Simulation summary

[HSE06] rhombohedral Bi1 Ge1 Sc1 Te4 in R3m, sheet, 1-layer-thick film (remark: doubtful): VBM depth below vacuum = 4.87 eV
[GGA-PBE] (100)-oriented tetragonal Pb3 S1 Se1 Te1 surface in I4mm, d_slab = 8.7 Å: VBM depth below vacuum = 4.59 eV
[LDA] (10-10)-oriented trigonal Pb3 Se1 Te2 surface in P-3m1, d_slab = 15.8 Å: VBM depth below vacuum = 4.85 eV
[r²SCAN] (001)-oriented orthorhombic H1 I1 Li2 O1 surface in Pnma, d_slab = 13.2 Å: VBM depth below vacuum = 6.06 eV
[HSE06] (110)-oriented zinc-blende cuprous chloride surface in F-43m, d_slab = 5.6 Å: VBM depth below vacuum = 6.54 eV
[GGA-PBEsol] (110)-oriented tetragonal F2 Na1 Rb1 surface in P4/mmm, d_slab = 13.2 Å: VBM depth below vacuum = 5.63 eV
[HSE06] Hg2ZnS2Se in P3m1, (11-20) surface, 4.2 Å film: VBM depth below vacuum = 6.33 eV
[GGA-PBEsol] (11-20)-oriented rhombohedral Pb2 S1 Se1 surface in R-3m, d_slab = 4.3 Å: VBM depth below vacuum = 4.86 eV
[r²SCAN+rVV10] orthorhombic Ge1 Se2 Sn1 in Pmc21, sheet, 2L (remark: doubtful): VBM depth below vacuum = 4.99 eV
[optB88-vdW] (11-20)-oriented hexagonal aluminum monoxycarbide surface in P-6m2, d_slab = 5.2 Å: VBM depth below vacuum = 5.05 eV
[HSE06] (001)-oriented NaCl-type tin monoselenide surface, d_slab = 12.0 Å: VBM depth below vacuum = 4.47 eV [experiment: SnSe (orthorhombic (GeS-type, Pnma)): ionisation energy 4.92 eV ((100) face, XPS secondary cut-off)]
[PBE+D3] (100)-oriented monoclinic Ag1 Al3 Cu2 O6 surface in C2/m, d_slab = 12.9 Å: VBM depth below vacuum = 5.46 eV
[PBE+D3(BJ)] rhombohedral Bi2 Mn1 Te4 in R-3m, sheet, 2L: VBM depth below vacuum = 4.56 eV
[r²SCAN] (10-10)-oriented wurtzite aluminium phosphide surface in P63mc, d_slab = 13.4 Å: VBM depth below vacuum = 5.91 eV
[GGA-PBE] (010)-oriented orthorhombic tantala surface in Cmmm, d_slab = 13.0 Å: VBM depth below vacuum = 5.33 eV
[HSE06@PBE] (11-20)-oriented trigonal Cd3 S2 Se1 surface in P3m1, d_slab = 8.5 Å: VBM depth below vacuum = 6.53 eV
[GGA-PBE] (010)-oriented monoclinic Ge2 N1 O1 P1 surface in Cc, d_slab = 12.4 Å: VBM depth below vacuum = 5.64 eV
[WC] trigonal Br1 I1 Pb1 in P3m1, sheet, 4L (remark: doubtful): VBM depth below vacuum = 6.60 eV
[LDA] orthorhombic tridymite (SiO2) in C2221, (110) surface, 13.2 Å film: VBM depth below vacuum = 6.84 eV [experiment: SiO2 (amorphous): ionisation energy 9.4 eV]
[LDA] (100)-oriented tetragonal hafnium titanate surface in I-4m2, d_slab = 3.9 Å: VBM depth below vacuum = 7.34 eV
[optB88-vdW] AlB3P4 in C2/m, sheet, 2 layers: VBM depth below vacuum = 5.51 eV
[optB88-vdW] monoclinic Mo1 S4 W1 in Pm, sheet, 3L (remark: doubtful): VBM depth below vacuum = 5.56 eV
[HSE06] (11-20)-oriented trigonal Al2 Hf1 O6 Pb1 surface in P-3m1, d_slab = 5.2 Å: VBM depth below vacuum = 5.50 eV
[r²SCAN] Pt4Se3STe4, sheet (remark: doubtful): VBM depth below vacuum = 6.03 eV